Simulation summary

Q: What does GGA-PBEsol give for KFeO2 (I-42d)?
A: The largest spin moment on one atom is 3.237 μB.
Measurements on KFeO2 (Pbca) find an ordered moment of 3.91 μB (for Fe, neutron powder diffraction).

Q: What does HSE give for the neutral O_{i} defect in ZnGa2SnN4 (I-4) (pure-element reservoirs, 40-atom supercell) (remark: doubtful: it includes the strain energy of another functional's geometry)?
A: The formation energy is 1.55 eV.

Q: What does HSE give for Bi3TaO7 (C222_1)?
A: The calculated widest gap near the Fermi level is 3.408 eV and the calculated gap between filled and empty levels is 3.408 eV.

Task: estimate the r²SCAN result for a MgAg2TiS4(100) slab (I-4) (14.1 Å thick).
Answer: surface energy 0.54 J/m2